Simulation summary

| compound | symmetry | system | method | remark | highest phonon wavenumber at q = 0 (without LO–TO splitting) [1/cm] | measured |
|---|---|---|---|---|---|---|
| SnTa₃ | #63 | - | hybrid DFT (HSE06) | without LO-TO splitting | 212 | - |
| AlCuCa | #129 | - | hybrid DFT (HSE06) | without LO-TO splitting | 272 | - |
| SrMgSn | Pnma | - | DFT (r2SCAN) | without LO-TO splitting | 231 | - |
| AlYF₆ | #225 | -1.5% biaxial strain parallel to (001) | BLYP | without LO-TO splitting | 653 | - |
| ilmenite-type calcium tin oxide | - | +2% biaxial strain parallel to (0001) | DFT (PBEsol) | without LO-TO splitting | 581 | - |
| RhLiRbCsBr₆ | #156 | +3% biaxial strain parallel to (112̄0) | DFT (PBEsol) | without LO-TO splitting | 273 | - |
| GeSi₃O₈ | #12 | - | DFT (r2SCAN) | without LO-TO splitting | 931 | - |
| WMgSe₄ | #13 | - | DFT (PBEsol) | without LO-TO splitting | 268 | - |
| Mg2Sc2Cu | I4/mmm | -1.5% uniaxial strain along [100], other dimensions held | DFT (r2SCAN) | without LO-TO splitting | 272 | - |
| Rh₂Re | #71 | - | hybrid DFT (HSE06) | without LO-TO splitting | 252 | - |
| Au₂SrGeS₂Se₂ | #5 | at the lattice parameters of SrAg₂GeS₂Se₂ | DFT (r2SCAN) | without LO-TO splitting | 371 | - |
| carbon | #166 | uniaxially strained by +3.6% along [0001] | DFT-LDA | doubtful: the k-mesh, or the interpolation on it, may be too coarse; without LO-TO splitting | 1612 | unstrained C (diamond, Fd-3m): highest zone-centre phonon = 1332 cm⁻¹ (single crystal, T2g, Raman) |
| Sn₅S₂Te₃ | #8 | +1% biaxial strain parallel to (001) | DFT (PBEsol) | without LO-TO splitting | 206 | - |
| Zr₃Sc | #123 | at the lattice parameters of YZr₃ | DFT (r2SCAN) | without LO-TO splitting | 151 | - |
| C₂Cl₄S₂ | #14 | - | optB88-vdW | without LO-TO splitting | 808 | - |
| Lu₆TeO₁₂ | #148 | at the lattice parameters of Y₆TeO₁₂ | SevenNet-l3i5 (machine-learned potential) | without LO-TO splitting | 635 | - |
| GaAl3N3As | Pm | -0.8% uniaxial strain along [100] | DFT (PBEsol) | without LO-TO splitting | 711 | - |
| titanium digermanide | #180 | - | DFT (r2SCAN) | without LO-TO splitting | 277 | - |
| PdIn2 | I4/mcm | - | HSE12s | without LO-TO splitting | 189 | - |
| Cu2Te2S | C2/m | +1.5% biaxial strain in the (001) plane | DFT (PBEsol) | without LO-TO splitting | 292 | - |
| lithium tetraselenophosphate | #31 | at a pressure of 3 GPa | DFT (PBEsol) | without LO-TO splitting | 465 | - |
| 1T-tantalum(IV) sulfide | - | +3.6% [112̄0] uniaxial strain, lateral dimensions fixed | r2SCAN+D3(BJ) | without LO-TO splitting | 373 | unstrained TaS2 (2H, P63/mmc): highest zone-centre phonon = 400 cm⁻¹ (Raman spectroscopy) |
| NbRhCoZn | I-4m2 | at 20 GPa | BEEF-vdW | without LO-TO splitting | 262 | - |
| NiTiGe | #62 | +1.5% biaxial strain parallel to (001) | DFT (r2SCAN) | without LO-TO splitting | 300 | - |